Simulation summary

When In2BP3 (I-4m2) is calculated with DFT-PBE, the elastic constant C33 is 147.3 GPa, the elastic constant C44 is 47.31 GPa, the Poisson's ratio (Hill average) is 0.283, the Vickers hardness (empirical estimate) is 6.047 GPa, the longitudinal speed of sound in a polycrystal is 5.449 km/s and the transverse speed of sound in a polycrystal is 2.998 km/s. We ran DFT-r2SCAN on V2ZrC3 (I4/mmm, no. 139) and found that its elastic constant C33 is 535.7 GPa, its elastic constant C44 is 169.0 GPa, its Drude plasma energy (mean over directions) is 4.905 eV, its Drude plasma energy (in the basal plane) is 4.788 eV, its Drude plasma energy (along c) is 5.131 eV and its resistivity times mean free path, ρλ (mean over directions) is 8.668 10⁻¹⁶ Ω m². We ran DFT-PBEsol on Rh2KP2 (I4/mmm, no. 139) and found that its elastic constant C33 is 56.72 GPa, its elastic constant C44 is 19.84 GPa, its Poisson's ratio (Hill average) is 0.239, its longitudinal speed of sound in a polycrystal is 4.603 km/s, its transverse speed of sound in a polycrystal is 2.695 km/s and its elastic Debye temperature is 330.9 K. Measurements on SnO2 (P42/mnm) find a C33 of 449.6 GPa (cassiterite (rutile structure), 298 K), a C44 of 103.1 GPa (single crystal, 300 K) and a Poisson's ratio of 0.291 (polycrystal, 293 K). We ran DFT-PBEsol on tetragonal rutile tin dioxide (Pnnm starting model) and found that its elastic constant C33 is 402.8 GPa, its elastic constant C44 is 89.11 GPa, its energy relative to the rutile structure is 0.000 meV/atom and its Poisson's ratio (Hill average) is 0.300. When NbC (P63/mmc) is calculated with DFT-PBEsol, the elastic constant C33 is 562.6 GPa, the elastic constant C44 is 98.29 GPa, the Drude plasma energy (mean over directions) is 5.446 eV, the Drude plasma energy (in the basal plane) is 4.155 eV, the Drude plasma energy (along c) is 7.378 eV and the resistivity times mean free path, ρλ (mean over directions) is 9.260 10⁻¹⁶ Ω m². When ScAl2N3 (I-4m2) is calculated with DFT-PBEsol, the elastic constant C33 is 244.4 GPa, the elastic constant C44 is 78.86 GPa, the Poisson's ratio (Hill average) is 0.328, the longitudinal speed of sound in a polycrystal is 9.019 km/s, the transverse speed of sound in a polycrystal is 4.562 km/s and the elastic Debye temperature is 671.4 K. When ZnMgO2 (P3m1, no. 156) is calculated with DFT-PBEsol, the elastic constant C33 is 170.3 GPa, the elastic constant C44 is 42.80 GPa, the Poisson's ratio (Hill average) is 0.355, the longitudinal speed of sound in a polycrystal is 6.644 km/s, the transverse speed of sound in a polycrystal is 3.152 km/s and the elastic Debye temperature is 463.3 K. When Cu2AgNi (I4/mmm, no. 139) is calculated with DFT-PBEsol, the elastic constant C33 is 198.8 GPa, the elastic constant C44 is 83.15 GPa, the Drude plasma energy (mean over directions) is 5.858 eV, the Drude plasma energy (in the basal plane) is 5.608 eV, the Drude plasma energy (along c) is 6.327 eV and the resistivity times mean free path, ρλ (mean over directions) is 9.190 10⁻¹⁶ Ω m². We ran DFT-PBEsol on Pd2CaSi2 (I4/mmm, no. 139) and found that its elastic constant C33 is 193.8 GPa, its elastic constant C44 is 55.60 GPa, its Poisson's ratio (Hill average) is 0.325, its longitudinal speed of sound in a polycrystal is 5.463 km/s, its transverse speed of sound in a polycrystal is 2.779 km/s and its elastic Debye temperature is 360.1 K. We ran BLYP on delafossite copper scandium oxide (R-3m, no. 166) and found that its elastic constant C33 is 330.3 GPa, its elastic constant C44 is 20.73 GPa, its Poisson's ratio (Hill average) is 0.338, its longitudinal speed of sound in a polycrystal is 6.550 km/s, its transverse speed of sound in a polycrystal is 3.244 km/s and its elastic Debye temperature is 454.8 K. When α-magnesium hydride is calculated with DFT-PBEsol, the elastic constant C33 is 131.6 GPa, the elastic constant C44 is 36.44 GPa, the Poisson's ratio (Hill average) is 0.239, the longitudinal speed of sound in a polycrystal is 8.091 km/s, the transverse speed of sound in a polycrystal is 4.740 km/s and the elastic Debye temperature is 725.5 K. When alpha-Zr2N2S (+3% equibiaxial strain in (0001)) is calculated with DFT-PBEsol, the elastic constant C33 is 231.6 GPa, the elastic constant C44 is 98.34 GPa, the energy relative to the unstrained cell is 25.63 meV/atom, the mean in-plane stress, positive in tension is 9.164 GPa, the Poisson's ratio (Hill average) is 0.266 and the longitudinal speed of sound in a polycrystal is 6.687 km/s.